Computed values

When cubic silicon(IV) iodide [Pa-3, cubic] is calculated with vdW-DF3-opt2, the volume is 40.3 Å³ per atom. As measured, it has a volume of 42.98 Å³/atom (diffraction).
We ran r2SCAN+D3 on alpha-anhydrous beryllium sulfate and found that its lattice constant a is 4.435 Å and its lattice constant c is 6.908 Å. Experimentally, it has a = 4.49, c = 6.9 Å (diffraction).
We ran BEEF-vdW on η-Ti₄Ni₂O and found that its volume is 13.1 Å³ per atom. Experiment gives it a volume of 12.98 Å³/atom (diffraction).
We ran GGA-PBEsol on C15 LuRh2 [Fd-3m] and found that its lattice constant a is 7.370 Å. When it is measured, a = 7.416 Å (diffraction).
We ran GGA-PBEsol on rhombohedral rubidium chlorate [R3m, rhombohedral] (remark: the highest of several in any direction) and found that its LO phonon at Γ is 1002 cm⁻¹.
We ran HSEsol on O3-lithium cobaltate and found that its formation energy is -1.78 eV per atom. When it is measured, the formation enthalpy is -678.1 kJ/mol (powder, 298 K, high-temperature oxide melt drop solution calorimetry).
We ran HSE06+D3 on tetragonal triuranium silicide and found that its spin moment of U is 1.15 μB.
We ran r2SCAN+D4 on orthorhombic Re₃B [Cmcm, orthorhombic] and found that its volume is 12.2 Å³ per atom. Measurements on it find a volume of 12.21 Å³/atom (diffraction).
We ran PBE0 on Nd4InSbS9 [P43212] (remark: 4f levels left out) and found that its calculated band gap is 3.83 eV. As measured, Nd4InSbS9 (tetragonal) has a band gap of 2.12 eV.
When tetragonal scheelite bismuth orthovanadate [I4₁/a, tetragonal] is calculated with PBE0, the electronic permittivity is 5.83.
When α-calcium metal is calculated with PBE0, the Debye temperature is 256 K. Experiment gives Ca (Fm-3m) a Debye temperature of 230 K (compiled low-temperature limit).
When rutile zinc(II) fluoride [P4₂/mnm, tetragonal] is calculated with PET-OMAD, harmonic, on a structure that the potential relaxed and DFT didn't (remark: without LO-TO splitting), the highest zone-center phonon is 502 cm⁻¹. In experiments on it, the highest zone-centre phonon is 522 cm⁻¹ (polarized Raman scattering at room temperature).